{"formula": "Ta2Si3As", "sg": "Pmma", "xc": "DFT-r2SCAN", "mean atomic volume [A^3/atom]": 17.2}
{"formula": "monoclinic Ni₄B₃", "case": "slab: large", "xc": "DFT-r2SCAN", "energy of hydrogen adsorption with the regularized-restored SCAN (r²SCAN) functional [eV]": -0.48}
{"formula": "Ba3ZnNb32O56", "sg": "Pm", "xc": "DFT-r2SCAN", "magnetic moment per atom [μB per atom]": 0.00}
{"formula": "RbGaH3", "sg": "P-62m", "xc": "DD-r2SCANH with spin-orbit coupling", "energy by which the lowest direct gap exceeds the band gap with the DD-r2SCANH functional [eV]": 0.46}
{"formula": "hafnium pentatelluride", "sg": "Cmcm, no. 63", "xc": "optB86b-vdW", "mean atomic volume [A^3/atom]": 33.2, "lab value": "volume 32.95 Å³/atom (diffraction)"}
{"formula": "NaNi2O4", "sg": "R-3m", "xc": "r2SCAN+U", "formation energy from the elements [eV per atom]": -1.13}
{"formula": "LiAlMo₂N₄", "sg": "Pnnm, no. 58", "xc": "DFT-HSE06", "calculated bandgap [eV]": 1.23}
{"formula": "LiTi16Ta5C14O9", "sg": "P1", "xc": "DFT-r2SCAN", "bulk elastic modulus [GPa]": 200}
{"formula": "In₄GaAs₅", "sg": "C2, no. 5", "xc": "the study of doping limits (r2SCAN, against HSE06's band edges)", "n-type dopability limit below the conduction-band minimum (CBM) [eV]": -1.09, "EF − EV at the p-type doping limit [eV]": -0.56}
{"formula": "ZrAl", "sg": "P4/mmm, no. 123", "xc": "DFT-r2SCAN", "magnetic moment per atom [μB per atom]": 0.00}
{"formula": "Cu₆AgAu₅", "sg": "C2/m, no. 12", "xc": "DFT-r2SCAN", "density ρ [g/cm3]": 14.05, "E_hull (compound itself excluded from the hull) [meV per atom]": 22, "cohesion energy [eV per atom]": 3.65, "total density of states (TDOS) at EF [per eV per atom]": 0.29}
{"formula": "Li₄In₆Se₁₁", "sg": "C2, no. 5", "xc": "r2SCAN+rVV10", "mean atomic volume [A^3/atom]": 26.6}
{"formula": "MoSi₂P₄", "sg": "R3m, no. 160", "xc": "DFT-r2SCAN", "density ρ [g/cm3]": 3.43, "E_hull (compound itself excluded from the hull) [meV per atom]": -8, "cohesion energy [eV per atom]": 4.43}
{"formula": "Mg₂Nb₂O₇", "sg": "C2/m, no. 12", "xc": "DFT-HSE06", "calculated bandgap [eV]": 5.13}
{"formula": "LiMo₁₀N₁₂", "sg": "P3̄1m, no. 162", "xc": "DFT-r2SCAN", "calculated bandgap [eV]": 0.00}
{"formula": "NaBa₃NbO₆", "sg": "R3̄c, no. 167", "xc": "DFT-r2SCAN", "formation energy from the elements [eV per atom]": -2.92}
{"formula": "Y3MnAl4O12", "sg": "Ibca", "case": "ion: Cu, by: interstitial, directions: 1", "xc": "r2SCAN+U (on a learned potential's structures, which DFT didn't relax again where its forces were small, with any size correction from that potential's own relaxations)", "remark": "here with no correction for the supercell's size", "migration energy Em of Cu_i along the easiest route [eV]": 0.57}
{"formula": "CaLu₂ZrSeS₅", "sg": "P1, no. 1", "xc": "r2SCAN+rVV10", "bulk elastic modulus [GPa]": 47}
{"formula": "TmAgS₂", "sg": "Pnma, no. 62", "xc": "HSE06 with spin-orbit coupling where it matters, at 300 K", "remark": "without spin-orbit coupling", "HSE06 density-of-states hole mass mdh [m₀]": 0.78}
{"formula": "Ba₃VSe₅", "sg": "I4/mcm, no. 140", "xc": "r2SCAN+rVV10", "density ρ [g/cm3]": 5.27, "E_hull (compound itself excluded from the hull) [meV per atom]": 6, "cohesion energy [eV per atom]": 4.68}
{"formula": "K₄(HNO₃)₃(NO₃)₄", "sg": "P1, no. 1", "xc": "DFT-HSE06", "calculated bandgap [eV]": 4.45}
{"formula": "CuAu₂", "sg": "I4/mmm, no. 139", "case": "(103) facet", "xc": "DFT-r2SCAN", "work function φ [eV]": 5.05}
{"formula": "CaMg3Cd4Ge8N16", "sg": "P1", "xc": "HSE06+D3", "calculated fundamental gap including spin–orbit effects [eV]": 3.05, "density ρ [g/cm3]": 5.75, "E_hull (compound itself excluded from the hull) [meV per atom]": 30}
{"formula": "AgGeH₂SI₃", "sg": "Cc, no. 9", "xc": "DFT-HSE06", "calculated bandgap [eV]": 2.41}